{"formula": "Li3TaO4", "sg": "Pmn2_1", "xc": "PET-OMat-S+D3(BJ) (machine-learned potential)", "average volume per atom [Å³/atom]": 11.1, "expt.": "Li3TaO4 (C2/c): volume = 9.43 Å³/atom (293 K, diffraction)"}